First-principles data

Task: estimate the LDA result for CaMnO2S (P4/mmm, No. 123) (under 2 GPa).
Answer: lattice parameter a 3.692 Å, c 4.599 Å, ρ_calc 4.215 g cm⁻³, avg. NN distance rNN 2.089 Å, shortest Mn–X distance (X in the first shell) 1.846 Å and first-shell Mn bond distance (max.) 1.846 Å

Task: estimate the r2SCAN result for Al3Zr4 (P6/mmm, No. 191).
Answer: lattice parameter a 5.439 Å, c 5.383 Å, ρ_calc 5.368 g cm⁻³, avg. NN distance rNN 2.793 Å, shortest Zr–X distance (X in the first shell) 2.580 Å and first-shell Zr bond distance (max.) 3.395 Å
Experiment gives it a = 5.433, c = 5.39 Å (Z) and a density of 5.3 g/cm³ (theoretical density).

Task: estimate the PBE result for Co12Nd2P7 (P-6, No. 174).
Answer: lattice parameter a 9.079 Å and c 3.628 Å

Q: What does PBE+U give for GeMn4O7 (P63)?
A: The lattice parameter a is 8.183 Å and the c is 5.017 Å.

Q: What does PBEsol give for HfZr3O8 (P4/mmm) (at 7.5 GPa)?
A: The lattice parameter a is 3.542 Å, the c is 10.02 Å, the ρ_calc is 7.663 g cm⁻³, the avg. NN distance rNN is 2.167 Å, the shortest O–X distance (X in the first shell) is 2.161 Å and the first-shell O bond distance (max.) is 2.173 Å.

Q: What does PBE give for ClILiNa (R3m, No. 160) (under 1 GPa)?
A: The lattice parameter a is 4.097 Å, the c is 20.14 Å, the ρ_calc is 3.271 g cm⁻³, the avg. NN distance rNN is 2.810 Å, the shortest Cl–X distance (X in the first shell) is 2.767 Å and the first-shell Cl bond distance (max.) is 2.815 Å.

Task: estimate the PBEsol result for Sc2InGaO6 (P-6m2).
Answer: lattice parameter a 3.407 Å, c 11.86 Å, ρ_calc 5.160 g cm⁻³ and avg. NN distance rNN 2.029 Å

Task: estimate the r2SCAN result for ClPSc2 (Fmmm, No. 69).
Answer: lattice parameter a 6.988 Å, unit-cell parameter b 7.490 Å, c 12.46 Å, ρ_calc 3.185 g cm⁻³, avg. NN distance rNN 2.619 Å and shortest Cl–X distance (X in the first shell) 2.548 Å

Q: What does LDA give for La2GaScO6 (P4/mmm)?
A: The lattice parameter a is 3.933 Å, the c is 7.748 Å, the ρ_calc is 6.768 g cm⁻³, the avg. NN distance rNN is 2.089 Å, the shortest O–X distance (X in the first shell) is 1.867 Å and the first-shell O bond distance (max.) is 2.007 Å.

Task: estimate the PBE result for NbO4Zr (P-4m2, No. 115).
Answer: lattice parameter a 3.594 Å, c 5.177 Å, ρ_calc 6.162 g cm⁻³, avg. NN distance rNN 2.059 Å, shortest O–X distance (X in the first shell) 2.044 Å and first-shell O bond distance (max.) 2.073 Å

Q: What does PBEsol give for L10 FePd (FM ordering)?
A: The lattice parameter a is 2.664 Å, the c is 3.710 Å, the ρ_calc is 10.24 g cm⁻³ and the avg. NN distance rNN is 2.644 Å.
When FePd (L1_0, P4/mmm) is measured, a = 2.73, c = 3.73 Å (small primitive tetragonal cell).

Q: What does PBE give for MgO3Zn2 (Imm2, No. 44) (+3% (001) biaxial strain)?
A: The lattice parameter a is 3.376 Å, the unit-cell parameter b is 10.09 Å, the c is 4.384 Å, the ρ_calc is 4.515 g cm⁻³, the avg. NN distance rNN is 2.001 Å and the shortest Mg–X distance (X in the first shell) is 1.993 Å.

Task: estimate the PBEsol result for TiHfCN (R3m) (-1.5% uniaxial strain along [0001]).
Answer: lattice parameter a 3.137 Å, c 15.02 Å, ρ_calc 9.823 g cm⁻³, avg. NN distance rNN 2.181 Å, shortest Hf–X distance (X in the first shell) 2.233 Å and first-shell Hf bond distance (max.) 2.239 Å

Task: estimate the PBE+U result for Mn4O9Tl2 (C2/m, No. 12).
Answer: lattice parameter a 19.27 Å, unit-cell parameter b 3.911 Å, c 11.78 Å and lattice angle β of the conventional cell 113.9 °

Q: What does PBE+U give for Mn2NaO4Sc (P4/nmm, No. 129)?
A: The lattice parameter a is 7.998 Å and the c is 3.330 Å.

Task: estimate the PBEsol result for paraelectric LiNbO3 (R-3c) (at 16 GPa).
Answer: lattice parameter a 5.046 Å, c 13.22 Å, ρ_calc 5.054 g cm⁻³, avg. NN distance rNN 1.869 Å, shortest Nb–X distance (X in the first shell) 1.946 Å and first-shell Nb bond distance (max.) 1.946 Å
As measured, LiNbO3 (R-3c) at ambient pressure has a = 5.138, c = 13.499 Å (diffraction). As measured, LiNbO3 (trigonal, R3c) at ambient pressure has a density of 4.64 g/cm³ (X-ray density).